Computed values

Q: What does PET-MAD-S 1.6 (machine-learned potential) give for monoclinic Cu2In2STe3 in C2, no. 5?
A: The volume per atom is 27.7 Å3/atom.

Q: What does LDA give for hcp lanthanum in P6_3/mmc, no. 194?
A: The volume per atom is 32.7 Å3/atom.
In the lab, La (Fm-3m) shows a volume of 37.13 Å³/atom (diffraction).